Simulation summary

permingeatite (Cu3SbSe4) was studied in BLYP, where its C33 equals 64.5 GPa, its C44 equals 25.1 GPa and its C66 equals 23.5 GPa.
Within PBE0, Be3Al2Si6O18 in P6/mcc is found to have a C33 of 290 GPa, a C44 of 65.6 GPa and a C66 of 89.6 GPa. When Be3Al2Si6O18 (P6/mcc) is measured, the C33 is 277.6 GPa (beryl, single crystal, 298 K), the C44 is 67.7 GPa (beryl) and the C66 is 97.25 GPa (beryl).
Within HSEsol, filled skutterudite PrFe4P12 is found to have a C33 of 382 GPa, a C44 of 134 GPa and a C66 of 134 GPa.
Within hybrid DFT (HSE06), hexagonal close-packed Os is found to have a C33 of 954 GPa, a C44 of 302 GPa and a C66 of 295 GPa. In the lab, it shows a C33 of 819.9 GPa (single crystal, 300 K), a C44 of 259.2 GPa (single crystal, 300 K) and a C66 of 268 GPa (single crystal).
cubic SrTiO3 in Pm-3m was studied in revPBE+D3, where its C33 equals 331 GPa, its C44 equals 113 GPa and its C66 equals 113 GPa. Experimentally, it has a C44 of 127 GPa (cubic).
Tl3AsSe3 in R3m was studied in SCAN, where its C33 equals 26.1 GPa, its C44 equals 6.5 GPa and its C66 equals 5.4 GPa. In the lab, it shows a C33 of 37.2 GPa (acoustic velocity) and a C44 of 8.15 GPa (acoustic velocity).
Within RPBE, B1 YSb is found to have a C33 of 133 GPa, a C44 of 23.3 GPa and a C66 of 23.3 GPa.
Within LAK, β-HfB2O5 is found to have a C33 of 462 GPa, a C44 of 158 GPa and a C66 of 130 GPa.
hexagonal Tl in P63/mmc was studied in r²SCANh, where its C33 equals 60.9 GPa, its C44 equals 9.1 GPa and its C66 equals 5.9 GPa. As measured, it has a C33 of 54.9 GPa (hexagonal, single crystal, 298 K), a C44 of 7.3 GPa (hcp, 300 K) and a C66 of 2.7 GPa (hexagonal, single crystal, 298 K).
C15 Laves phase TaV2 was studied in AM05, where its C33 equals 276 GPa, its C44 equals 32.3 GPa and its C66 equals 32.3 GPa.
cubic CaF2 in Fm-3m was studied in AM05, where its C33 equals 160 GPa, its C44 equals 30.9 GPa and its C66 equals 30.9 GPa. In the lab, CaF2 (Fm-3m) shows a C44 of 33.8 GPa (single crystal, 295.5 K) and a C66 of 33.8 GPa (fluorite, single crystal).
Within DFT (r2SCAN), TiP-type MoC is found to have a C33 of 495 GPa, a C44 of 149 GPa and a C66 of 186 GPa.
Within DFT (LDA), CsCl-type TlBr is found to have a C33 of 50.4 GPa, a C44 of 13.5 GPa and a C66 of 13.5 GPa. In experiments on it, the C44 is 7.56 GPa (cubic, single crystal, 293 K).
bertrandite (Be4Si2O7(OH)2) was studied in r²SCAN+D3, where its C33 equals 243 GPa, its C44 equals 98.2 GPa and its C66 equals 65.3 GPa.
V in Im-3m was studied in r²SCAN+D4, where its C33 equals 284 GPa, its C44 equals 16.3 GPa and its C66 equals 16.3 GPa. As measured, it has a C44 of 42.6 GPa (single crystal, 300 K).
Within PBE0, alpha-Ti is found to have a C33 of 256 GPa, a C44 of 83.5 GPa and a C66 of 82.7 GPa. Experimentally, it has a C33 of 180.7 GPa (hcp, single crystal, 298 K), a C44 of 46.7 GPa (hcp, single crystal, 298 K) and a C66 of 35.2 GPa (single crystal).
zinc blende AlP in F-43m was studied in rev-vdW-DF2, where its C33 equals 126 GPa, its C44 equals 61.4 GPa and its C66 equals 61.4 GPa.
Sr(NO3)2 in Pa-3 was studied in PBE0, where its C33 equals 41.2 GPa, its C44 equals 15.1 GPa and its C66 equals 15.1 GPa. In the lab, it shows a C44 of 15.9 GPa (293 K, ultrasonic).
Within DFT (r2SCAN), orthorhombic BeAl2O4 in Pnma is found to have a C33 of 533 GPa, a C44 of 150 GPa and a C66 of 148 GPa.
Within revPBE+D3, cubic Pb in Fm-3m is found to have a C33 of 55.3 GPa, a C44 of 21.9 GPa and a C66 of 21.9 GPa. When it is measured, the C44 is 14.4 GPa (fcc, single crystal, 298 K).
Within vdW-DF3-opt2, CaB3O3(OH)5·4H2O in P21/c (remark: it relaxed far from the starting structure) is found to have a C33 of 55.9 GPa, a C44 of 27.4 GPa and a C66 of 16.3 GPa.
Within optB86b-vdW, Be in P63/mmc is found to have a C33 of 381 GPa, a C44 of 166 GPa and a C66 of 141 GPa. Measurements on it find a C33 of 349 GPa (single crystal), a C44 of 162.5 GPa (hcp, single crystal, 298 K) and a C66 of 132.8 GPa.
spinel ZnFe2O4 was studied in revPBE+D3, where its C33 equals 206 GPa, its C44 equals 75.7 GPa and its C66 equals 75.7 GPa. Experimentally, it has a C44 of 75.9 GPa (single crystal, 0 K, ultrasound velocity).
Within vdW-DF2, calcite (CaCO3) is found to have a C33 of 85.4 GPa, a C44 of 34.1 GPa and a C66 of 47.1 GPa. Experimentally, it has a C33 of 80.1 GPa (calcite, single crystal, 298 K), a C44 of 32.7 GPa (calcite, single crystal, 298 K) and a C66 of 43.7 GPa (calcite, single crystal).
B2 CsCl was studied in DFT (LDA), where its C33 equals 44.4 GPa, its C44 equals 13.8 GPa and its C66 equals 13.8 GPa. Measurements on it find a C44 of 8.04 GPa (CsCl type, single crystal, 298 K).
half-Heusler TiNiSn was studied in OFR2, where its C33 equals 250 GPa, its C44 equals 72.7 GPa and its C66 equals 72.7 GPa.
Within MS2, TlSe-type TlInSe2 is found to have a C33 of 77.1 GPa, a C44 of 13.2 GPa and a C66 of 11.7 GPa. Experimentally, it has a C33 of 83.54 GPa (single crystal, ultrasonic pulse-echo overlap), a C44 of 11.88 GPa (single crystal, ultrasonic pulse-echo overlap) and a C66 of 11.24 GPa (single crystal, ultrasonic pulse-echo overlap).
Within BEEF-vdW, spinel Co3O4 is found to have a C33 of 280 GPa, a C44 of 92.5 GPa and a C66 of 92.5 GPa.
alpha-Co in P63/mmc was studied in revPBE+D3, where its C33 equals 463 GPa, its C44 equals 112 GPa and its C66 equals 110 GPa. Measurements on Co (P63/mmc) find a C33 of 358.1 GPa (hcp), a C44 of 75.5 GPa (hexagonal, single crystal, adiabatic) and a C66 of 71 GPa (single crystal, ultrasound).
Within LAK, rhombohedral LaAlO3 is found to have a C33 of 428 GPa, a C44 of 118 GPa and a C66 of 125 GPa. In the lab, it shows a C33 of 411 GPa (Brillouin scattering and ultrasound), a C44 of 121 GPa (Brillouin scattering and ultrasound) and a C66 of 93 GPa (Brillouin scattering and ultrasound).
cubic Na2S was studied in MS2, where its C33 equals 57.4 GPa, its C44 equals 20.4 GPa and its C66 equals 20.4 GPa. As measured, it has a C44 of 21.3 GPa (antifluorite).
Within r²SCAN+rVV10, monoclinic Ca4GdO(BO3)3 in Cm is found to have a C33 of 170 GPa, a C44 of 27.1 GPa and a C66 of 53.0 GPa.